DyMn2O6 (space group P-31m) / PBEsol / unit-cell parameter a 4.857 angstrom / unit-cell edge length c 4.751 angstrom / ρ 6.301 g/cm^3 / average nearest-neighbor distance ⟨d$_{NN}$⟩ 1.903 angstrom
intermetallic HfTiAg$_{4}$Al$_{2}$ (space group P-6m2) / BEEF-vdW / DOS near E$_{F}$ (about ±0.2 eV) 0.543 states/eV per atom
niobium sulfide Nb$_{2}$S (space group P4/nmm) / rev-vdW-DF2 / atomic volume 17.0 Å3/atom
SrPbO2 (space group Pmc21) / HSE06 / electron effective mass 0.35 mₑ
HfCdNAs (space group R-3m) / HSE06 / calculated electronic band gap 0.00 eV
Sn$_{3}$Ge$_{8}$Pb (space group P3m1) / GFN1-xTB (tight binding) / softest optical mode frequency at q = 0 (negative if unstable) 22.35 cm^-1
BaMgYWO$_{6}$ (space group Cm) / vdW-DF-C09 / atomic volume 13.3 Å3/atom
intermetallic La$_{4}$ZnIn (space group P4/mmm) / r2SCAN / ρ 6.480 g/cm^3 / average nearest-neighbor distance ⟨d$_{NN}$⟩ 3.320 angstrom / unit-cell parameter a 3.964 angstrom / unit-cell edge length c 12.00 angstrom / mean first-shell distance at the La site 3.568 angstrom
Ga$_{2}$CS (space group I-42d), -3.6% biaxial strain in the (100) plane / PBEsol / ε(0) 12.6
niobium molybdenum silicide NbMoSi$_{2}$ (space group Imm2) / r2SCAN / λ 0.565 / electronic mean free path at room temperature 4.231 nm
magnesium molybdenum selenide MgMoSe$_{4}$ (space group C2/c) / rVV10 / calculated electronic band gap 0.00 eV
TiTe2 (space group R3m) / rVV10 / calculated electronic band gap 0.00 eV [measured: TiTe2 (P-3m1): band gap 0 eV (metallic, no gap)]
calcium yttrium tin nitride CaY$_{2}$SnN (space group P4/mmm) / PET-MAD-S 1.6 (machine-learned potential) / softest optical mode frequency at q = 0 (negative if unstable) 122.3 cm^-1
Mg3Y3IrSi2 (space group P-62m) / PET-OMat-S (machine-learned potential) / shear modulus (VRH average) 51.04 GPa / Young's modulus E in the Hill approximation 125.5 GPa / C$_{11}$ 137.3 GPa / C$_{12}$ 40.32 GPa / C$_{13}$ 52.20 GPa / C$_{33}$ 130.9 GPa
anti-NiAs-type niobium nitride, at 2.5 GPa / PBEsol / atomic volume 10.3 Å3/atom [measured: NbN (P63/mmc) at ambient pressure: volume 10.55 Å³/atom (diffraction)]
strontium bismuth hafnium oxide SrBi$_{2}$HfO$_{6}$ (space group R3) / PBEsol / softest optical mode frequency at q = 0 (negative if unstable) 75.02 cm^-1 / average electronic part of the relative permittivity 5.643 / mean long-wavelength refractive index 2.376 / birefringence Δn (n$_{e}$ − n$_{o}$) -0.077
barium silver selenide BaAg$_{2}$Se$_{2}$ (space group I4/mmm) / PBEsol (remark: without LO-TO splitting) / ω$_{max}$(Γ) 166 cm^-1
CuGaC$_{4}$N$_{4}$ (space group P-43m), +1.5% uniaxial strain along [111] / PET-OMat-S (machine-learned potential) / strain energy E$_{s}$ 0.268 meV per atom / tension-positive uniaxial stress 0.353 GPa
intermetallic Ta$_{3}$W (space group P4/mmm) / OFR2 / atomic volume 17.2 Å3/atom
MgCd₂AsClI₂ (space group Pm, #6) / r2SCAN (remark: doubtful) / hole effective mass m$_{h}$* harmonically averaged over directions 0.385 mₑ
indium aluminum oxide In$_{3}$AlO$_{6}$ (space group R3) / MACE-MPA-0 (machine-learned potential) / atomic volume 11.9 Å3/atom
K$_{4}$H$_{4}$TeS$_{3}$ (space group P1) / rev-vdW-DF2 / electron effective mass 0.36 mₑ
intermetallic YAuAgAl (space group F-43m) / revTPSS / DOS near E$_{F}$ (about ±0.2 eV) 0.374 states/eV per atom / Fermi-surface average of v$_{F}$ 6.898 10⁵ m/s
Hg$_{5}$S$_{4}$Te (space group R3m) / MACE-MPA-0+D3(BJ) (machine-learned potential) / B$_{0}$ 49 GPa